europium(III) fluoride (EuF3) (Pnma, No. 62) / r2SCAN0 / lattice constant a: 6.618 Å / lattice constant b: 6.989 Å / lattice constant c: 4.354 Å; vs experimental value: a = 6.623, b = 7.018, c = 4.396 Å (293 K, X-ray diffraction, on the paper's own axes)
chalcopyrite cadmium silicon arsenide (I-42d, No. 122) / PBE (remark: of the electrons alone, at long wavelengths) / refractive index: 3.78 / birefringence: 0.0590
cubic Laves phase V2Zr / optB88-vdW / lattice constant a: 7.323 Å; vs experimental value: a = 7.438 Å (C15, X-ray diffraction)
Ba2InSbSe5 (Cmc21, No. 36) / HSE06 / volume: 30.3 Å³/atom; vs experimental value: volume 29.56 Å³/atom (153 K, diffraction)
rubidium tetrachlorocuprate (Rb2CuCl4) (Cmce, No. 64) / HSEsol / computed least direct gap: 3.16 eV
rubidium titanyl arsenate (RbTiO(AsO4)) (Pna21, No. 33) / RPBE / volume: 16.2 Å³/atom; vs experimental value: volume 14.78 Å³/atom (10 K, diffraction)
barite-type lead sulfate / PBE+D3 (remark: D3 may have made this false) / electronic permittivity: 3.73
AlB2-type scandium diboride (P6/mmm, No. 191) / revTPSS / volume: 9.9 Å³/atom; vs experimental value: volume 10.08 Å³/atom (diffraction)
CsCl-type cesium bromide (Pm-3m, No. 221) / rVV10 / isotropic shear modulus: 10.6 GPa / isotropic Young's modulus: 26.6 GPa / isotropic Poisson's ratio: 0.261 / elastic constant C11: 33.4 GPa / elastic constant C12: 11.1 GPa / elastic constant C13: 11.1 GPa; vs experimental value: shear modulus 8.6 GPa, Young's modulus 22.3 GPa (polycrystal, 300 K, Hill average computed from single-crystal elastic constants), Poisson's ratio 0.263 (CsCl type, single crystal, 286 K, Hill average of single-crystal constants, ultrasonic pulse), C11 31 GPa (single crystal, 293 K, ultrasonic), C12 8.4 GPa (CsCl type, single crystal, 298 K)
D022 NbAl3 (I4/mmm) / LDA / energy of formation: -0.43 eV/atom
fluorite calcium fluoride / rVV10 / longitudinal speed of sound: 6.68 km/s / transverse speed of sound: 3.59 km/s / Debye temperature: 496 K; vs experimental value: longitudinal speed of sound 6.68 km/s (fluorite, isotropic polycrystalline average), transverse speed of sound 3.66 km/s (fluorite, polycrystal), Debye temperature 474 K (representative value)
CdCeCsSe3 (Cmcm, No. 63) / r2SCAN / energy of formation: -1.63 eV/atom
fluorite-type lutetium dihydride (Fm-3m, No. 225) / PBE / energy of formation: -0.66 eV/atom; vs experimental value: formation enthalpy -208 kJ/mol
spinel CuRh2S4 / AM05 / volume: 16.4 Å³/atom; vs experimental value: volume 16.76 Å³/atom (diffraction)
EuIr2Si2 (I4/mmm, No. 139) / r2SCAN+D3 / longitudinal speed of sound: 5.08 km/s / transverse speed of sound: 3.08 km/s / Debye temperature: 394 K; vs experimental value: Debye temperature 270 K (single crystal, calorimetric, low-temperature specific heat)
LaPt (Cmcm, No. 63) / HSE06+D3 / volume: 23.8 Å³/atom
potassium triniobate (KNb3O8) (Cmcm, No. 63) / r2SCAN / lattice constant a: 3.796 Å / lattice constant b: 21.366 Å / lattice constant c: 8.960 Å; vs experimental value: a = 3.799, b = 21.16, c = 8.903 Å (diffraction, on the paper's own axes)
In2Na2S6Si (Cc, No. 9) / r2SCAN / energy of formation: -1.03 eV/atom
perovskite sodium manganese trifluoride / r2SCANh / isotropic shear modulus: 29.4 GPa / isotropic Young's modulus: 77.1 GPa / isotropic Poisson's ratio: 0.314 / elastic constant C11: 130 GPa / elastic constant C12: 45.5 GPa / elastic constant C13: 57.2 GPa
alpha-germanium monosulfide, r2SCAN+rVV10 optimized structure / PBE0 / computed band gap: 2.34 eV; vs experimental value: band gap 1.69 eV (orthorhombic layered, 80 K, optical absorption)
H4Mg10O18Si3 (Pnn2, No. 34) / B3LYP / isotropic shear modulus: 93.1 GPa / isotropic Young's modulus: 230 GPa / isotropic Poisson's ratio: 0.235 / elastic constant C11: 268 GPa / elastic constant C12: 62.5 GPa / elastic constant C13: 94.6 GPa; vs experimental value: H4Mg10O18Si3 (superhydrous B, Pnnm): shear modulus 96.99 GPa (Hill average of single-crystal elastic constants), Poisson's ratio 0.24 (Hill average of single-crystal elastic constants)
barium manganese fluoride (BaMnF4) (Cmc21, No. 36) / optB88-vdW (remark: in its own antiferromagnetic order) / net moment: 0.00 μB/atom
L12 LuPt3 (Pm-3m, No. 221) / rVV10 / volume: 17.6 Å³/atom; vs experimental value: volume 16.33 Å³/atom (diffraction)
ISSc (Pmmn, No. 59) / r2SCAN+D3 / lattice constant a: 3.899 Å / lattice constant b: 5.065 Å / lattice constant c: 8.969 Å
CeN (Fm-3m) / PBEsol / energy of formation: -1.55 eV/atom; vs experimental value: formation enthalpy -78.2 kcal/mol (298 K)
HoIr2 (Fd-3m, No. 227) / BEEF-vdW / lattice constant a: 7.578 Å; vs experimental value: a = 7.49 Å (diffraction)
MgAl2O4 spinel (Fd-3m) / BLYP / electronic permittivity: 3.02; vs experimental value: electronic permittivity 2.95 (square of refractive index, labelled sodium D line)
xenotime thulium phosphate / r2SCAN / elastic constant C44: 87.4 GPa / elastic constant C66: 23.1 GPa; vs experimental value: C44 67 GPa (zircon, earlier measurement), C66 16 GPa (zircon, earlier measurement)
calcium tungstate (CaWO4) (I41/a, No. 88) / HSEsol (remark: without LO-TO splitting) / top optical phonon: 957 cm-1; vs experimental value: highest zone-centre phonon 912 cm⁻¹ (scheelite, single crystal, Raman, Ag mode)
HoIr (Pm-3m, No. 221) / rVV10 / lattice constant a: 3.440 Å; vs experimental value: a = 3.383 Å (CsCl type)
AuCu3-type In3Yb / BLYP / volume: 27.9 Å³/atom; vs experimental value: volume 24.60 Å³/atom (diffraction)
bytízite (Cu3SbSe3) / r2SCAN0 / computed least direct gap: 2.60 eV